{"compound": "Zn2SnSiN4", "space_group": "Pmn21", "method": "hybrid DFT (HSE06)", "theoretical smallest direct gap [eV]": 2.589}
{"compound": "ordered MoS0.5Te1.5", "space_group": "C2/m, monoclinic", "system": "atomically thin sheet, 3 layers", "method": "hybrid DFT (HSE06)", "theoretical smallest direct gap [eV]": 1.408}
{"compound": "Sc2S2Se", "space_group": "Immm", "system": "(100) surface, 7.4 Å film", "method": "hybrid DFT (HSE06)", "theoretical smallest direct gap [eV]": 2.265}
{"compound": "(110) Sn5S6 surface", "space_group": "C2/m, monoclinic", "system": "11.8 Å film", "method": "hybrid DFT (HSE06)", "remark": "doubtful: the cells may differ in a second way, such as a distortion that only some of them made, so their differences needn't come from the stated change", "theoretical smallest direct gap [eV]": 1.616}
{"compound": "(11-20) CdTiTeO6 surface", "space_group": "P312, trigonal", "system": "7.7 Å film", "method": "DFT (r2SCAN)", "theoretical smallest direct gap [eV]": 2.473}
{"compound": "(110) Ca2CdAs2 surface", "space_group": "Cmc2_1, orthorhombic", "system": "12.4 Å film", "method": "hybrid DFT (HSE06)", "theoretical smallest direct gap [eV]": 1.227, "lab value": "bulk Ca2CdAs2 (Cmc21): band gap = 1.0 eV (UV/vis absorption)"}
{"compound": "Cu2TeBr6", "space_group": "R-3, rhombohedral", "system": "atomically thin sheet, 1 layer", "method": "HSE06+D3", "theoretical smallest direct gap [eV]": 2.637}
{"compound": "(010) SrMgZn2F8 surface", "space_group": "Cmmm, orthorhombic", "system": "10.6 Å film", "method": "HISS", "theoretical smallest direct gap [eV]": 7.670}
{"compound": "(100) LaRhNP surface", "space_group": "P4/nmm, tetragonal", "system": "3.9 Å film", "method": "DFT (r2SCAN)", "theoretical smallest direct gap [eV]": 0.564}
{"compound": "InGaNAs", "space_group": "R3m", "system": "(11-20) surface, 7.4 Å film", "method": "HISS", "theoretical smallest direct gap [eV]": 1.153}
{"compound": "KSrSb", "space_group": "P6_3/mmc, hexagonal", "method": "hybrid DFT (HSE06)", "theoretical smallest direct gap [eV]": 1.063}
{"compound": "(100) ordered Ga0.4Al0.6P surface", "space_group": "C2, monoclinic", "system": "17.3 Å film", "method": "HSE03", "theoretical smallest direct gap [eV]": 1.535}
{"compound": "ordered Hg0.5Zn0.5S", "system": "(110) thin film, about 8 Å thick (on the ordered crystal's own axes), with Te for the outermost S", "method": "hybrid DFT (HSE06)", "theoretical smallest direct gap [eV]": 2.348}
{"compound": "(100) Gd2S3-type Sc2O3 surface", "space_group": "Pnma, orthorhombic", "system": "5.6 Å film", "method": "DFT (LDA)", "theoretical smallest direct gap [eV]": 3.513, "lab value": "bulk Sc2O3 (Ia-3): band gap = 6.0 eV (approximate)"}
{"compound": "HgBiAs", "system": "(11-20) thin film, about 8 Å thick", "method": "DFT (PBEsol)", "theoretical smallest direct gap [eV]": 0.779}
{"compound": "Ag3PTe4", "space_group": "Pmn21", "system": "(100) surface, 13.0 Å film", "method": "HSE03", "theoretical smallest direct gap [eV]": 1.231}
{"compound": "(010) TaO2 surface", "space_group": "P2_1/c, monoclinic", "system": "9.6 Å film", "method": "r²SCAN+D3(BJ)-ATM", "theoretical smallest direct gap [eV]": 0.870, "lab value": "TaO2 (P42/mnm): band gap = 0.3 eV (film, spectroscopic ellipsometry)"}
{"compound": "(11-20) MgSnF6 surface", "space_group": "R-3, rhombohedral", "system": "5.3 Å film", "method": "hybrid DFT (HSE06)", "remark": "doubtful: the cells may differ in a second way, such as a distortion that only some of them made, so their differences needn't come from the stated change", "theoretical smallest direct gap [eV]": 7.597}
{"compound": "(001) ZnMoO4 surface", "space_group": "P2/c, monoclinic", "system": "9.7 Å film", "method": "DFT (PBEsol)", "theoretical smallest direct gap [eV]": 2.871, "lab value": "bulk ZnMoO4 (P2/c): band gap = 3.17 eV (powder, diffuse reflectance)"}
{"compound": "ZnAs2", "space_group": "P4_32_12, tetragonal", "method": "HSEsol", "theoretical smallest direct gap [eV]": 1.685, "lab value": "ZnAs2 (P21/c): band gap = 0.9 eV (298 K)"}
{"compound": "Pb4SSe2Te", "space_group": "P4/mmm", "system": "(110) surface, 6.2 Å film", "method": "hybrid DFT (HSE06)", "theoretical smallest direct gap [eV]": 1.507}
{"compound": "(001) SrTeO4 surface", "space_group": "Pbcn, orthorhombic", "system": "7.6 Å film", "method": "HISS", "theoretical smallest direct gap [eV]": 4.972}
{"compound": "(001) Ra2GeO4 surface", "space_group": "I4/mmm, tetragonal", "system": "13.3 Å film", "method": "DFT (r2SCAN)", "theoretical smallest direct gap [eV]": 2.419}
{"compound": "(11-20) PdPbF6 surface", "space_group": "R-3m, rhombohedral", "system": "7.3 Å film", "method": "HSE12s", "theoretical smallest direct gap [eV]": 4.306}